cubic tantalum(IV) carbide by DFT (PBE) → density of states within about 0.2 eV of the Fermi level 0.314 states/eV per atom, mean Fermi velocity 9.616 10⁵ m/s
3R-NbS2 [R3m], +0.75% shear strain between [0001] and [11-20] by vdW-DF-cx → density of states within about 0.2 eV of the Fermi level 0.861 states/eV per atom, mean Fermi velocity 2.511 10⁵ m/s
AlB3N2P2 [P3m1, #156] by DFT-LDA → density of states within about 0.2 eV of the Fermi level 0.229 states/eV per atom
LaIr3Si2 [P6/mmm, #191], P = 7.5 GPa by DFT (r2SCAN) → density of states within about 0.2 eV of the Fermi level 0.230 states/eV per atom
TaSiC2 [P63mc, #186] by DFT (r2SCAN) → density of states within about 0.2 eV of the Fermi level 0.331 states/eV per atom
GeHg2SnO5 [P3m1, #156] by PBE+D3(BJ) → density of states within about 0.2 eV of the Fermi level 0.190 states/eV per atom
Zr2CoAg [Amm2, #38], biaxially strained by -0.5% in the (010) plane by DFT (PBE) → density of states within about 0.2 eV of the Fermi level 0.882 states/eV per atom, mean Fermi velocity 2.158 10⁵ m/s, energy relative to the unstrained cell 0.522 meV/atom, mean in-plane stress, positive in tension -0.697 GPa
FeB-type titanium monosilicide [Pnma, #62], biaxially strained by +3% in the (100) plane by DFT (PBE) → density of states within about 0.2 eV of the Fermi level 0.326 states/eV per atom
ScHf2Nb [Pmm2, #25] by optB88-vdW → density of states within about 0.2 eV of the Fermi level 0.947 states/eV per atom, mean Fermi velocity 2.911 10⁵ m/s
BiPd [P63/mmc, #194], ε_[1-100] = +2.4%, uniaxial by PW91 → density of states within about 0.2 eV of the Fermi level 0.510 states/eV per atom, mean Fermi velocity 8.286 10⁵ m/s, energy relative to the unstrained cell 1.434 meV/atom, uniaxial stress, positive in tension 0.831 GPa
hcp cobalt metal [P63/mmc, #194] by DFT (PBEsol) → density of states within about 0.2 eV of the Fermi level 0.855 states/eV per atom, spin polarisation near the Fermi level -62.26 %, largest spin moment on one atom 1.580 μB, Drude plasma energy (mean over directions) 6.346 eV, Drude plasma energy (in the basal plane) 6.121 eV, Drude plasma energy (along c) 6.772 eV; vs experiment: ordered moment 1.72 μB (for Co, 0 K, neutron diffraction), plasma energy 3.97 eV (Drude fit by eye to infrared optical constants)
hcp elemental rhodium by TPSS → density of states within about 0.2 eV of the Fermi level 1.671 states/eV per atom, mean Fermi velocity 4.034 10⁵ m/s
CuZnO2 [P-6m2, #187] by revPBE → density of states within about 0.2 eV of the Fermi level 0.528 states/eV per atom, mean Fermi velocity 2.854 10⁵ m/s, largest spin moment on one atom 0.000 μB
Ca2TaPbO6 [P4/mmm], at 2.5 GPa by DFT-LDA → density of states within about 0.2 eV of the Fermi level 0.058 states/eV per atom
MgSn3S4 [R-3m, #166] by DFT (PBEsol) → density of states within about 0.2 eV of the Fermi level 0.029 states/eV per atom
TaW4N5 [R-3m, #166], P = 8 GPa by DFT (r2SCAN) → density of states within about 0.2 eV of the Fermi level 0.615 states/eV per atom
CrB-type YGe [Cmcm] by DFT (PBE) → density of states within about 0.2 eV of the Fermi level 0.507 states/eV per atom, mean Fermi velocity 4.571 10⁵ m/s
WC [P63mc], on the lattice of WN by DFT (PBE) (remark: doubtful) → density of states within about 0.2 eV of the Fermi level 0.234 states/eV per atom, mean Fermi velocity 3.715 10⁵ m/s
Nb4AsP3 [Cm] by r2SCAN+rVV10 (remark: doubtful) → density of states within about 0.2 eV of the Fermi level 0.140 states/eV per atom
SbTaP2Cl2 [P-6m2] by vdW-DF-cx → density of states within about 0.2 eV of the Fermi level 0.613 states/eV per atom
B3AlP2Sb2 [Amm2, #38], shear strain of +5.4% between the [100] and [010] directions by DFT (PBE) → density of states within about 0.2 eV of the Fermi level 0.165 states/eV per atom, energy relative to the unstrained cell 6.718 meV/atom, shear stress 2.356 GPa
TiVO4 [Cmmm, #65], ε_[001] = +1.5%, uniaxial by DFT (PBE) → density of states within about 0.2 eV of the Fermi level 0.557 states/eV per atom, spin polarisation near the Fermi level 99.93 %, largest spin moment on one atom 0.957 μB, energy relative to the unstrained cell 2.673 meV/atom, uniaxial stress, positive in tension 5.114 GPa
C54 TiSi2 [Fddd], +1% biaxial strain in the (001) plane by DFT (PBEsol) → density of states within about 0.2 eV of the Fermi level 0.371 states/eV per atom
NbMoS3Se [P3m1, #156] by GFN1-xTB (tight binding) → density of states within about 0.2 eV of the Fermi level 0.784 states/eV per atom
Mn2Ag4GaSi [R-3m] by DFT (PBEsol) → density of states within about 0.2 eV of the Fermi level 0.334 states/eV per atom, spin polarisation near the Fermi level -14.89 %, largest spin moment on one atom 3.868 μB
Fe3GaN [Pm-3m] by LAK (remark: doubtful: a missing or small moment may come from starting with too little spin, or none) → density of states within about 0.2 eV of the Fermi level 0.658 states/eV per atom
CaCoNiSb2 [I-4m2] by DFT (PBE) → density of states within about 0.2 eV of the Fermi level 0.790 states/eV per atom, spin polarisation near the Fermi level -33.15 %, largest spin moment on one atom 0.615 μB
Ni4ZnPb [P-6m2, #187] by LDA (VWN) (remark: doubtful) → density of states within about 0.2 eV of the Fermi level 0.670 states/eV per atom
α-zirconium [P63/mmc, #194] by rSCAN → density of states within about 0.2 eV of the Fermi level 0.864 states/eV per atom, mean Fermi velocity 3.721 10⁵ m/s
CsCl-type LiHg [Pm-3m, #221], +1.5% strain along [110], no Poisson relaxation by DFT (PBEsol) → density of states within about 0.2 eV of the Fermi level 0.299 states/eV per atom, mean Fermi velocity 12.02 10⁵ m/s, energy relative to the unstrained cell 0.810 meV/atom, uniaxial stress, positive in tension 1.137 GPa
YGa3 [Pm-3m, #221] by DFT (r2SCAN) → density of states within about 0.2 eV of the Fermi level 0.380 states/eV per atom, shear modulus (Hill average) 42.55 GPa, Young's modulus (Hill average) 107.0 GPa, elastic constant C11 132.2 GPa, elastic constant C12 44.03 GPa, elastic constant C44 41.57 GPa
Ca2AgSn [Amm2, #38], biaxially strained by +2.4% in the (100) plane by revPBE (remark: doubtful: the k-mesh, or the interpolation on it, may be too coarse) → density of states within about 0.2 eV of the Fermi level 0.561 states/eV per atom, mean Fermi velocity 4.227 10⁵ m/s